First-principles data

formula; space group; system; method; remark; result; experiment
rhombohedral WTeO6; No. 148; -; GGA-PBE; -; "frequency of the lowest Γ-point optical mode (negative values denote imaginary frequencies) 166.8 cm^-1; relative permittivity εr (electronic contribution, averaged over directions) 6.072; mean long-wavelength refractive index 2.464"; -
AgMnInF6; P321; -; PBE+U; -; magnetic moment per atom 0.56 μB/atom; -
trigonal SiGe; No. 156; -; Tersoff (force field); -; elastic stiffness c44 49.74 GPa; -
monoclinic LaTa3O9; No. 12; uniaxial strain ε = +1% along [010]; r2SCAN meta-GGA; doubtful; hole effective mass mh* harmonically averaged over directions 1.640 m0; -
CuPt-ordered GaAlAs2; -; uniaxial strain ε = -1.5% along [0001]; SevenNet-l3i5 (machine-learned potential); without LO-TO splitting; top zone-centre optical mode 338 cm^-1; -
monoclinic RuNiSi2; No. 4; -; GGA-PBEsol; -; "a 4.559 Å; unit cell dimension b 4.602 Å; c lattice constant 4.560 Å; density ρ 7.495 g/cm3; average nearest-neighbour interatomic distance 2.368 Å; β (conventional cell) 90.03 degrees"; -
trigonal TaSi3C2Ge2; No. 156; at 12 GPa; PET-OMAD-S (machine-learned potential); -; volume per atom 13.3 Å³ per atom; -
stannite Cu2CdGeSe4; -; (001) in-plane biaxial strain of -2.4%; PBEsol0; -; theoretical minimum direct band gap 1.173 eV; unstrained Cu2CdGeSe4 (tetragonal stannite, I-42m): band gap 1.2 eV (single crystal, 300 K, optical absorption)
rhombohedral YLuO3; No. 167; -; SevenNet-0 (machine-learned potential); -; E_form -3.49 eV per atom; -
2H-WSe2; P63/mmc; -0.5% biaxial strain in the (0001) plane; GW (G₀W₀@LDA); doubtful; theoretical Eg 1.03 eV; unstrained WSe2 (2H, P63/mmc): band gap 1.2 eV (bulk, indirect)
tetragonal TaSbO5; No. 107; at 2.5 GPa; HSE06@PBE; -; theoretical Eg 3.75 eV; -
trigonal PtCuSn2; No. 164; (0001) in-plane biaxial strain of +1.6%; GGA-PBE; -; "electronic density of states near the Fermi level (within about 0.2 eV) 0.407 states/eV per atom; average electron speed at the Fermi level 8.434 10⁵ m/s"; -
orthorhombic WO3; No. 63; [001]–[100] shear strain: +4.5%; r2SCAN meta-GGA; -; frequency of the lowest Γ-point optical mode (negative values denote imaginary frequencies) 71.59 cm^-1; -
rhombohedral RuCu4Al10; No. 166; -; GGA-PBE; -; theoretical Eg 0.00 eV; -
tetragonal CoCu2Sn; No. 123; -; DFT-LDA; -; "electronic density of states near the Fermi level (within about 0.2 eV) 0.726 states/eV per atom; average electron speed at the Fermi level 3.443 10⁵ m/s; largest on-site spin moment 0.000 Bohr magnetons"; -
MnP-type NiSi; -; uniaxial strain ε = +1% along [010]; SevenNet-0 (machine-learned potential); -; volume per atom 12.2 Å³ per atom; unstrained NiSi (Pnma): volume 12.15 Å³/atom (diffraction)
monoclinic Ga3Al2P4As; No. 8; uniaxial strain ε = +1% along [001]; GLLB-SC; doubtful; electron effective mass m* 0.37 m0; -
hexagonal SiC; No. 187; -; GGA-PBE; -; volume per atom 9.1 Å³ per atom; SiC (24-layer polytype, R3m): volume 10.37 Å³/atom (diffraction)
Hf3CN2; C2/m; C2/m order with 39% unlike pairs; GGA-PBE; -; "electronic density of states near the Fermi level (within about 0.4 eV) 0.252 states/eV per atom; energy difference ΔE with respect to the C2/m arrangement having 44% dissimilar-atom pairs 6.196 meV/atom"; -
Cu2Cd2N; P4/mmm; at 3 GPa; r2SCAN meta-GGA; -; volumetric strain -4.145 %; -
K2Sn2Se5; C2/c; -; PET-MAD-S 1.6 (machine-learned potential); -; volume per atom 30.5 Å³ per atom; -
tetragonal Li6O2ClI; No. 123; -; PBE+D3(BJ); -; volume per atom 12.5 Å³ per atom; -
orthorhombic MnPdCoNi5; No. 25; -; PET-OMat-S (machine-learned potential); -; E_form -0.02 eV per atom; -
Y2Si3As4O3; P-421m; -; HSE06@PBE; -; theoretical Eg 1.54 eV; -
Fe2SSe; P4mm; -; r2SCAN meta-GGA; doubtful: it includes the strain energy of another functional's geometry; E_form -0.16 eV per atom; -
rhombohedral HfSn3S8; No. 166; -; BLYP; without LO-TO splitting; top zone-centre optical mode 312 cm^-1; -
PtTe2; -; sheet; DFT-LDA; -; CBM depth below vacuum 4.27 eV; -
tetragonal Pb2TiSnO6; No. 123; -; MACE-MPA-0 (machine-learned potential); -; E_form -1.97 eV per atom; -
orthorhombic Ni4SiGe3; No. 31; uniaxial strain ε = +1.5% along [001]; r2SCAN meta-GGA; -; "electronic density of states near the Fermi level (within about 0.4 eV) 0.306 states/eV per atom; uniaxial stress σ (positive in tension) 1.748 GPa"; -
cubic ZnCd3O4; No. 215; (001) in-plane biaxial strain of +0.5%; GGA-PBE; -; "strain energy 0.106 meV/atom; avg. in-plane stress (+ = tension) 0.253 GPa"; -
rhombohedral ScAlO3; No. 161; -; r2SCAN meta-GGA; doubtful: it includes the strain energy of another functional's geometry; E_form -3.58 eV per atom; -
Sb2SeTe2; -; 2D sheet, -1.5% equibiaxial in-plane strain; PBE+D3(BJ); -; theoretical minimum direct band gap 0.890 eV; -